Calculated properties

- Ruddlesden-Popper Ba2SnO4 [I4/mmm]: DD-r²SCANH with spin-orbit coupling offset of the lowest direct gap above the band gap computed with DD-r²SCANH 0.33 eV
- hexagonal Pt2B [P63/mmc]: r2SCAN volume 12.8 Å^3/atom
- 2H-GaP: r²SCAN+rVV10 calculated minimum vertical gap between the valence and conduction bands 1.73 eV [expt.: GaP (P63mc): band gap 2.19 eV (nanostructure, film, 10 K, photoluminescence excitation)]
- HfTaN [P4/nmm]: r2SCAN middle principal plasma frequency normalised by the highest 1, solar absorptance of a flat surface 42 %, luminous transmittance in daylight (200 nm film) 0.00 %, −Re(ε)/Im(ε) at a wavelength of 555 nm 0.35, reflectance at 555 nm 53 %, difference in reflectivity between polarization directions at a wavelength of 555 nm 5 points
- orthorhombic NbWB2 [Amm2]: r2SCAN formation enthalpy -0.64 eV atom⁻¹
- monoclinic K3Cu3Nb2Se8 [C2/c]: r²SCAN+rVV10 bulk modulus B_0 20 GPa
- monoclinic Li11Mn13O32 [C2/m]: r²SCAN+U density 4.03 g cm⁻³, energy relative to competing phases 24 meV atom⁻¹, DOS at the Fermi level 0.17 per eV per atom
- tetragonal V5Si3(321) surface [I4/mcm]: r2SCAN surface energy σ 2.66 J/m2
- Cd2GeSiP4 [I-4], gap: HSE06, wavelength: 589, thickness: 500: r²SCAN with independent particles and HSE06's gap, where absorption reaches 1 per μm optical absorption edge taken at α = 1 μm⁻¹ 2.36 eV
- kesterite CuZn2InS4: an optimally tuned hybrid with spin-orbit coupling calculated bandgap 2.35 eV
- Ti3VC3N [R3m]: r2SCAN magnetic moment per atom 0.00 μB/atom
- TaNbC2 [C2/m]: r²SCAN, for the best-conducting or the mean polarisation (remark: above a zero of ε1 at 2.49 eV that is too damped to count) ħω_p of the lowest plasmon (most conductive polarisation or polarisation average) 18.26 eV
- orthorhombic Cu3Au13 [Amm2]: Meep, on r²SCAN polarization contrast ratio of the wire grid at a wavelength of 193 nm 18.5 dB, TM transmittance of the wire grid at 193 nm 27 %
- tetragonal MgAl2SiN4 [I-42m]: PBEsol, with HSE06's band energies μ(m*_DOS/m_0)^(3/2) for holes 240 cm²/Vs, μ_p in the basal plane of a uniaxial (tetragonal, trigonal or hexagonal) crystal 9 cm²/Vs
- tetragonal Cu2HgGeTe4 [I-4]: r2SCAN volume 28.8 Å^3/atom
- monoclinic KCu2H3P2O8F2 [C2/m]: r²SCAN+U (remark: the magnetic order is undecided) magnetic moment per atom 0.00 μB/atom
- monoclinic Ba5YO6 [C2/m]: r²SCAN+rVV10 formation enthalpy -2.93 eV atom⁻¹
- orthorhombic KSc2F7(110) surface [Cmmm]: r2SCAN (remark: perhaps lowered by a distortion) surface energy σ 1.22 J/m2
- cubic Sc4Ir7Si6 [Im-3m]: the Boltzmann equation for a metal (r²SCAN, scaled by Ziman's formula, with PBEsol's spin-orbit correction) ρ_ph(77 K) from Ziman's formula (r2SCAN, with any SOC correction) 8.14 μΩ·cm
- Sc3Se4 [Cmmm]: r2SCAN formation enthalpy -1.96 eV atom⁻¹
- trigonal TlSn2Te3 [P-3m1]: r²SCAN+rVV10 density 7.10 g cm⁻³, energy relative to competing phases 6 meV atom⁻¹, crystal binding energy relative to isolated atoms 3.10 eV atom⁻¹, DOS at the Fermi level 0.49 per eV per atom
- tetragonal Mg2FeAlPO3 [P4/nmm]: r2SCAN maximum local magnetic moment 1.95 Bohr magnetons, net magnetization 0.00 T, unsigned degree of spin polarisation at E_F 0.00 %, ferromagnetic stabilization energy relative to the lowest competing magnetic order -98 meV per magnetic atom
- hexagonal TiVGaC [P63mc]: r2SCAN magnetic moment per atom 0.00 μB/atom
- tetragonal Ag2CuAsS4 [I-4]: r2SCAN calculated Kane energy at the minimum direct band gap 2.45 eV